DFT (PBEsol) run on fluorite-type CoSi2 (Fm-3m), -4.5% biaxial strain in the (001) plane, other dimensions held finished: average DOS within approximately ±0.2 eV of the Fermi level = 0.309 states/eV per atom, mean carrier speed at the Fermi energy = 7.919 10⁵ m/s, strain-induced change in total energy = 77.70 meV atom⁻¹, average in-plane normal stress (+ tensile, − compressive) = -24.15 GPa
DFT-LDA run on NiAs-type CuSn, -4.5% uniaxial strain parallel to [0001] finished: mean atomic volume = 17.3 Å³/atom [experimental value: unstrained CuSn (P63/mmc): volume 19.33 Å³/atom (diffraction)]